First-principles data

At the DFT (PBEsol) level, Cu4In3AlO8 (No. 12) shows a theoretical widest gap near the Fermi level of 0.529 eV and a theoretical gap between filled and empty levels of 0.529 eV.
At the hybrid DFT (HSE06) level, vanadium on the Ga site in corundum-type gallia (1 in 16) (remark: doubtful) shows a theoretical widest gap near the Fermi level of 3.020 eV. When undoped Ga2O3 (α, corundum, R-3c) is measured, the band gap is 5.1 eV.
At the DFT (PBEsol) level, S on the O site (2-fold site) in pyrochlore indium digermanate (1 in 28) shows a theoretical widest gap near the Fermi level of 0.577 eV and a theoretical gap between filled and empty levels of 0.577 eV. In experiments on undoped In2Ge2O7 (C2/m), the band gap is 4.43 eV.
At the hybrid DFT (HSE06) level, As on the O site (site 1 of 6) in Zn2BiVO6 (No. 2) (1 in 24) shows a theoretical widest gap near the Fermi level of 1.350 eV, a theoretical gap between filled and empty levels of 1.350 eV, a net spin moment of the cell of 1 μB and a largest spin moment on one atom of 0.367 μB. As measured, undoped Zn2BiVO6 (P-1) has a band gap of 2.4 eV (powder, diffuse reflectance).
According to hybrid DFT (HSE06), Zr on the Cu site in wurtz-stannite Cu2CdSiS4 (25% Zr) (remark: doubtful: a hybrid seldom loses a moment, so this one has probably kept a false state from its start) has a theoretical widest gap near the Fermi level of 0.240 eV, a theoretical gap between filled and empty levels of 0.000 eV, a net spin moment of the cell of 0.000 μB and a largest spin moment on one atom of 0.000 μB. When undoped Cu2CdSiS4 (orthorhombic, Pmn21) is measured, the band gap is 2.45 eV.
According to DFT (r2SCAN), KVS2O8 (No. 12) has a theoretical widest gap near the Fermi level of 1.410 eV and a theoretical gap between filled and empty levels of 0.572 eV.
According to HSE06+D3(BJ), a neutral Cl vacancy in InSbCl6 (No. 149) (24-atom cell) (remark: doubtful) has a theoretical widest gap near the Fermi level of 1.296 eV.
At the hybrid DFT (HSE06) level, In3AlP3As (No. 8) shows a theoretical widest gap near the Fermi level of 1.703 eV and a theoretical gap between filled and empty levels of 1.703 eV.
According to DSH, UPb2TeO8 (No. 14) has a theoretical widest gap near the Fermi level of 4.936 eV and a theoretical gap between filled and empty levels of 4.936 eV.
At the B3PW91 level, NaFeAlH6 (No. 149) shows a theoretical widest gap near the Fermi level of 3.675 eV and a theoretical gap between filled and empty levels of 3.675 eV.
According to r2SCAN+rVV10, Mo substituting for In in wurtzite InP (P63mc) (1 in 18) has a theoretical widest gap near the Fermi level of 0.322 eV and a theoretical gap between filled and empty levels of 0.000 eV. As measured, InP (P63mc) has a band gap of 1.42 eV (nanostructure, 300 K, photoluminescence).
At the DFT (LDA) level, Ru substituting for Cd in CdSiP2 (I-42d) (1 in 8) shows a theoretical widest gap near the Fermi level of 0.246 eV and a theoretical gap between filled and empty levels of 0.000 eV. Experiment gives undoped CdSiP2 (chalcopyrite, I-42d) a band gap of 2.2 eV (0 K).
At the DSH level, BeHg2Te3 (No. 8) shows a theoretical widest gap near the Fermi level of 1.354 eV and a theoretical gap between filled and empty levels of 1.354 eV.
According to DD-RSH-CAM+SOC, a neutral O vacancy (site 2 of 6) in BaLaZnNbO6 (P1) (40-atom cell) has a theoretical widest gap near the Fermi level of 3.233 eV and a theoretical gap between filled and empty levels of 3.233 eV.
At the CAM-B3LYP level, bridgmanite (magnesium metasilicate) (No. 62) shows a theoretical widest gap near the Fermi level of 11.57 eV and a theoretical gap between filled and empty levels of 11.57 eV. In experiments on MgSiO3 (enstatite, Pbca), the band gap is 8.8 eV (300 K, normal-incidence specular reflectance).
According to DD-RSH-CAM, Be substituting for Al (next to 2 As and 2 P) in InAl3P2As2 (P-4m2) (1 in 12) (remark: doubtful: differences from other cells or methods may come from unequal k-meshes, smearings or other settings) has a theoretical widest gap near the Fermi level of 1.312 eV.